formula, symmetry, system, lab value, theory, remark, result
monoclinic Ge2Li4N6Sr3, C2/m, "neutral germanium-site vacancy, 45-site supercell", -, HSE, -, computed largest Eg near the Fermi energy 1.166 eV; computed gap between the highest occupied and lowest unoccupied levels 0.000 eV; net spin magnetic moment per cell 4 μ_B; maximum spin magnetic moment on a single atom 0.744 μ_B
Mo2Se3Te, -, two-dimensional crystal, -, HSE, -, computed largest Eg near the Fermi energy 1.820 eV; computed gap between the highest occupied and lowest unoccupied levels 1.820 eV
orthorhombic CdO4Zn3, Pmm2, -, "CdO4Zn3 (alloy, P63mc): band gap = 2.46 eV (film, near-band-edge luminescence)", ωB97X, -, computed largest Eg near the Fermi energy 6.595 eV; computed gap between the highest occupied and lowest unoccupied levels 6.595 eV
Pb2Sn8Se5Te5, P1, "neutral Se-on-Te antisite (site 1 of 5), 40-atom cell", -, CAM-B3LYP, "doubtful: the k-points may have missed a band edge, or a crossing of bands", computed largest Eg near the Fermi energy 3.293 eV; computed gap between the highest occupied and lowest unoccupied levels 3.293 eV
MgBeZn2O4, I-42m, -, -, HSE, -, computed largest Eg near the Fermi energy 3.968 eV; computed gap between the highest occupied and lowest unoccupied levels 3.968 eV
monoclinic Cl4Cs2O2U, C2/m, "neutral chlorine-site vacancy, 36-site supercell", -, PBEsol+U, doubtful, computed largest Eg near the Fermi energy 1.301 eV
orthorhombic Al3As5Ga3P, Pmm2, "silicon incorporated on the gallium sublattice (next to 3 As and 1 P), 1 out of 6", -, SCAN, -, computed largest Eg near the Fermi energy 1.328 eV; computed gap between the highest occupied and lowest unoccupied levels 0.000 eV
PbCl2-type CaF2, -, "neutral nitrogen interstitial, 48-site supercell", undoped CaF2 (Fm-3m): band gap = 12.0 eV, HSE, -, computed largest Eg near the Fermi energy 3.568 eV; computed gap between the highest occupied and lowest unoccupied levels 3.081 eV; net spin magnetic moment per cell 1 μ_B; maximum spin magnetic moment on a single atom 0.505 μ_B
TlTaF6, R-3, "neutral Tl vacancy, 32-atom cell", -, r²SCAN, -, computed largest Eg near the Fermi energy 4.351 eV; computed gap between the highest occupied and lowest unoccupied levels 0.000 eV
Cs3IrO4, I4/mmm, "Rh substituting for Ir, 1 in 4", -, HSE, doubtful, computed largest Eg near the Fermi energy 1.006 eV
rhombohedral As2Ga3In2P3, R3m, "neutral gallium-site vacancy (site 1 of 3), 40-site supercell", -, HSE, -, computed largest Eg near the Fermi energy 0.807 eV; computed gap between the highest occupied and lowest unoccupied levels 0.000 eV
monoclinic As4GaIn3, Pm, -, "As4GaIn3 (alloy, F-43m): band gap = 0.57 eV (13 K, photoluminescence)", HSE, -, computed largest Eg near the Fermi energy 0.416 eV; computed gap between the highest occupied and lowest unoccupied levels 0.416 eV
wolframite-type MgO4W, P2/c, -, "band gap = 4.06 eV (wolframite, monoclinic)", DD-r²SCANH, -, computed largest Eg near the Fermi energy 5.973 eV; computed gap between the highest occupied and lowest unoccupied levels 5.973 eV
rhombohedral I2KTl, R-3m, "cadmium incorporated on the thallium sublattice, 1 out of 7", -, HSE06+SOC, -, computed largest Eg near the Fermi energy 1.530 eV; computed gap between the highest occupied and lowest unoccupied levels 1.008 eV; net spin magnetic moment per cell 0.994 μ_B; maximum spin magnetic moment on a single atom 0.348 μ_B; maximum absolute site-resolved orbital moment m_orb 0.003 μ_B
monoclinic AgCl3K, C2/c, -, -, r²SCAN+D3(BJ)-ATM, -, computed largest Eg near the Fermi energy 3.205 eV; computed gap between the highest occupied and lowest unoccupied levels 0.000 eV
Al2B4N5As, Cm, -, -, HSE, -, computed largest Eg near the Fermi energy 0.668 eV; computed gap between the highest occupied and lowest unoccupied levels 0.668 eV
W2S3Se, Imm2, "neutral S vacancy (site 1 of 3), 24-atom cell", -, GFN1-xTB (tight binding), doubtful: it relaxed to a cell whose proportions differ from the given one's by over 8%, computed largest Eg near the Fermi energy 0.226 eV; computed gap between the highest occupied and lowest unoccupied levels 0.226 eV
corundum-type In2O3, R-3c, "lithium incorporated on the indium sublattice, with 3.57% lithium", "undoped In2O3 (rhombohedral (corundum-type), from the matched diffraction card and hexagonal indexing, R-3c): optical gap = 3.08 eV (powder, UV-visible absorption)", vdW-DF-cx, -, computed largest Eg near the Fermi energy 1.149 eV; computed gap between the highest occupied and lowest unoccupied levels 0.000 eV
chalcopyrite As2GeZn, I-42d, -, band gap = 1.15 eV, HSE12s, -, computed largest Eg near the Fermi energy 1.123 eV; computed gap between the highest occupied and lowest unoccupied levels 1.123 eV
Ga3Al5P6As2, Pm, -, -, DD-r²SCANH, -, computed largest Eg near the Fermi energy 2.154 eV; computed gap between the highest occupied and lowest unoccupied levels 2.154 eV
rhombohedral Br6CaIn2Pb, R3, "neutral bromine-site vacancy (site 1 of 2), 30-site supercell", -, r²SCANh, -, computed largest Eg near the Fermi energy 1.789 eV; computed gap between the highest occupied and lowest unoccupied levels 1.407 eV; net spin magnetic moment per cell 1 μ_B; maximum spin magnetic moment on a single atom 0.228 μ_B
rhombohedral Al2N4ScY, R3m, "zirconium incorporated on the yttrium sublattice, 1 out of 4", -, HSE, -, computed largest Eg near the Fermi energy 0.841 eV; computed gap between the highest occupied and lowest unoccupied levels 0.000 eV
tetragonal S2Si, I-42d, "ruthenium incorporated on the silicon sublattice, 1 out of 8", -, OFR2, -, computed largest Eg near the Fermi energy 1.289 eV; computed gap between the highest occupied and lowest unoccupied levels 0.546 eV
trigonal AlGa7Se8, P3m1, "neutral gallium-site vacancy (site 2 of 7), 48-site supercell", -, HSE06+D3(BJ), -, computed largest Eg near the Fermi energy 0.680 eV; computed gap between the highest occupied and lowest unoccupied levels 0.000 eV
monoclinic Al3InN7Sc3, Cm, "neutral oxygen interstitial, 42-site supercell", -, GW (G0W0@PBE), -, computed largest Eg near the Fermi energy 2.896 eV; computed gap between the highest occupied and lowest unoccupied levels 2.896 eV
orthorhombic As6Ga7InP2, Cmm2, "neutral antisite indium on the gallium sublattice (site 1 of 5), 32-site supercell", -, DSH, -, computed largest Eg near the Fermi energy 1.633 eV; computed gap between the highest occupied and lowest unoccupied levels 1.633 eV
wolframite-type NbO4Sc, -, "aluminum incorporated on the scandium sublattice, 1 out of 4", "undoped NbO4Sc (monoclinic wolframite-type, P2/c): band gap = 4.8 eV (powder, UV-vis diffuse reflectance)", r²SCAN+D3(BJ), -, computed largest Eg near the Fermi energy 3.951 eV; computed gap between the highest occupied and lowest unoccupied levels 3.951 eV
rhombohedral B2O6RaSn, R-3, -, -, r²SCAN+D3(BJ), -, computed largest Eg near the Fermi energy 4.373 eV; computed gap between the highest occupied and lowest unoccupied levels 4.373 eV
tetragonal F4K2Zn, I4/mmm, "oxygen incorporated on the fluorine sublattice (6-fold site), 1 out of 20", -, r²SCANh, doubtful, computed largest Eg near the Fermi energy 3.312 eV
RbMgBi, P4/nmm, -, -, GGA-PBEsol, -, computed largest Eg near the Fermi energy 0.375 eV; computed gap between the highest occupied and lowest unoccupied levels 0.375 eV
antiferrodistortive O3SrTi, -, -, "band gap = 3.26 eV (perovskite, single crystal, 3 K, optical absorption)", PBEsol+U, -, computed largest Eg near the Fermi energy 2.219 eV; computed gap between the highest occupied and lowest unoccupied levels 2.219 eV
thortveitite-type Ge2In2O7, C2/m, "strontium incorporated on the indium sublattice, 1 out of 6", undoped Ge2In2O7 (C2/m): band gap = 4.43 eV, DSH, -, computed largest Eg near the Fermi energy 3.211 eV; computed gap between the highest occupied and lowest unoccupied levels 1.230 eV; net spin magnetic moment per cell 1 μ_B; maximum spin magnetic moment on a single atom 0.340 μ_B